## hexagonal SnPtLa [P-6m2, #187]
r2SCAN results
cell volume per atom: 25.0 Å³/atom
lab value: SnPtLa (Pnma): volume 23.63 Å³/atom (diffraction)